First-principles data

DFT (LDA) run on Hg2SSe in P3m1 (remark: without LO-TO splitting) finished: highest Γ-point phonon frequency = 254 cm⁻¹
DFT-PBE run on Ga2CS in P6_3/mmc, keeping the Ti2CS lattice finished: electronic density of states near the Fermi level (within about 0.2 eV) = 0.206 states/eV per atom
DFT-PBE run on SrZn2Sb2 in P-3m1 (remark: doubtful) finished: electronic density of states near the Fermi level (within about 0.2 eV) = 0.042 states/eV per atom
DFT-PBEsol run on InGaN2 in P-4m2 finished: volume per atom = 13 Å^3/atom
GFN1-xTB (tight binding) run on InB3N4 in P-43m finished: hole conductivity effective mass (directional harmonic mean) = 1.076 m0, GH = 123.5 GPa, Hill-averaged Young's modulus = 318.1 GPa, elastic modulus C11 = 382.1 GPa, elastic modulus C12 = 182.8 GPa
DFT-PBEsol run on Cs2PbCl6 (cesium hexachloroplumbate(IV)) in Fm-3m, biaxially strained by -1.2% in the (001) plane finished: mass per unit volume = 4.080 g/cm^3, mean nearest-neighbour (NN) spacing = 2.782 Å, min. Cs–1NN distance = 3.641 Å, longest Cs–X distance (X = first-shell neighbor) = 3.682 Å, perpendicular strain ε⊥ along the (001) normal = 1.097 %
DFT-PBE run on InGa2Sb3 in I-4m2 finished: bulk modulus B0 = 43 GPa
HSE06@PBE run on rock-salt lithium chloride in Fm-3m finished: computed band-gap energy = 7.8 eV; vs expt.: band gap 9.5 eV (NaCl structure, approximate value)
PET-OMat-S (machine-learned potential) run on Ti2VCN2 in I4mm finished: bulk modulus B0 = 270 GPa
PET-OMAD-S (machine-learned potential) run on Sn2SbAs in P4/mmm (remark: doubtful: the cell and its end members may not have kept one structure) finished: enthalpy of mixing ΔH_mix from the Fm-3m end members SnAs and SnSb = 45.85 meV atom⁻¹
DFT-PBEsol run on Ga3NP2 in Imm2 finished: unit-cell parameter a = 3.623 Å, b-axis length = 10.93 Å, length of lattice vector c = 5.083 Å, mass per unit volume = 4.705 g/cm^3, mean nearest-neighbour (NN) spacing = 2.096 Å
EAM (force field) run on AgAl3 in I4/mmm finished: volume per atom = 17 Å^3/atom
DFT-PBE run on Pb3CdS4 in R-3m finished: hole conductivity effective mass (directional harmonic mean) = 0.304 m0
EAM (force field) run on TiAg in P-3m1 finished: volume per atom = 18 Å^3/atom; vs expt.: TiAg (P4/mmm): volume 17.17 Å³/atom (diffraction)
PET-OMAD-S (machine-learned potential) run on gallium-I finished: volume per atom = 19 Å^3/atom; vs expt.: volume 19.47 Å³/atom (diffraction)
DFT-PBEsol run on C54 titanium disilicide in Fddd, -1.5% strain applied along the [010] axis finished: longest Ti–X distance (X = first-shell neighbor) = 2.725 Å, average lateral strain = 0.098 %
DFT-PBE run on HfRuTi2N4 in P4mm (remark: doubtful: it includes the strain energy of another functional's geometry) finished: formation energy = -1.1 eV atom⁻¹
vdW-DF run on wurtzite zinc sulfide in P6_3mc finished: hole conductivity effective mass (directional harmonic mean) = 0.442 m0; vs expt.: hole mass 1.4 m_e (along c, top)
PBE+D4 run on MgO (magnesium oxide), applied [001]–[110] shear of +4.5% finished: hole conductivity effective mass (directional harmonic mean) = 0.868 m0, E(ε) − E(0) = 8.718 meV atom⁻¹, stress in shear = 6.623 GPa
WC run on rock-salt lutetium monosulfide, biaxially strained by +1.5% in the (001) plane finished: volume per atom = 19 Å^3/atom; vs expt.: unstrained LuS (Fm-3m): volume 18.82 Å³/atom (diffraction)
DFT (LDA) run on alpha-quartz silica in P3_121 finished: formation energy = -3.2 eV atom⁻¹; vs expt.: formation enthalpy -910.7 kJ/mol (alpha quartz, single crystal, 298.15 K)
DFT-PBE run on HgZn2Se2Te in P3m1 finished: lowest zone-center optical phonon frequency (negative if imaginary) = 27.29 cm⁻¹
WC run on ZrVC2 in P4/mmm finished: computed band-gap energy = 0.0 eV
GW (G0W0@PBEsol) run on villiaumite (sodium fluoride), at 3 gigapascals finished: computed band-gap energy = 11.0 eV; vs expt.: NaF (Fm-3m) at ambient pressure: band gap 11.5 eV (approximate value)